Computed values

When orthorhombic Ba₂SrHfTi₂O₉ [Cmmm, No. 65] is calculated with HSE, the calculated E_gap is 3.60 eV.
We ran HSE on a free-standing 2D crystal of hexagonal BAs [P6₃/mmc, No. 194] (2 layers) and found that its calculated E_gap is 0.62 eV. As measured, bulk BAs (F-43m) has a band gap of 1.8 eV (approximate value).
When zinc-blende ZnS [F-43m] is calculated with HSEsol, the calculated E_gap is 3.09 eV. Experiment gives it a band gap of 3.6 eV (sphalerite).
We ran PBE+U on tetragonal ordered PbZr₀.₅Ti₀.₅O₃ [I4mm, No. 107] and found that its calculated E_gap is 2.44 eV.
When a (0001) slab of beta-Ge₃N₄ [P6₃/m, No. 176] (4.7 Å film) is calculated with GGA-PBEsol, the calculated E_gap is 0.41 eV.
When a free-standing 2D crystal of BiSbSe₂Te is calculated with HSE06@PBE, the calculated E_gap is 1.37 eV.
We ran r²SCAN on orthorhombic AlInGaPSb₂ [C222₁, No. 20] and found that its calculated E_gap is 0.56 eV.
We ran GGA-PBE on PbGe9 [Cm] and found that its calculated E_gap is 0.00 eV.
We ran GGA-PBE on a (0 0 1) slab of orthorhombic LaScO₃ [Pnma, No. 62] (5.7 Å film) and found that its calculated E_gap is 3.28 eV. Experiment gives bulk LaScO3 (Pnma) a band gap of 6.0 eV (onset of optical conductivity).
We ran r²SCAN+D3(BJ) on monoclinic Hf₃S₂Se₂Te₂ [C2, No. 5] and found that its calculated E_gap is 0.54 eV.
We ran HSE06@PBE on trigonal Mg₃S₂Te [P31m, No. 157] and found that its calculated E_gap is 3.11 eV.
We ran HSE06@PBE on monoclinic MgCd₂O₃ [Cm, No. 8] and found that its calculated E_gap is 1.82 eV.
We ran PBE0@PBE on a (101̄0) slab of rhombohedral Li₄SrP₂ [R3̄m, No. 166] (6.1 Å film) and found that its calculated E_gap is 1.35 eV.
We ran HSE06@PBE on a (0 1 0) slab of monoclinic GaAlSe₃ [Cm, No. 8] (3.8 Å film) and found that its calculated E_gap is 1.81 eV.
We ran GGA-PBEsol on monoclinic ordered Sc₀.₅Al₀.₅N [C2/m, No. 12] and found that its calculated E_gap is 0.66 eV.
We ran HSE06@PBE on a (112̄0) slab of CuPt-ordered In₀.₅Ga₀.₅P (4.0 Å film) and found that its calculated E_gap is 2.53 eV. In experiments on bulk In0.5Ga0.5P (CuPt-ordered, R3m), the band gap is 1.85 eV (298 K, ordered alloy, smallest gap observed).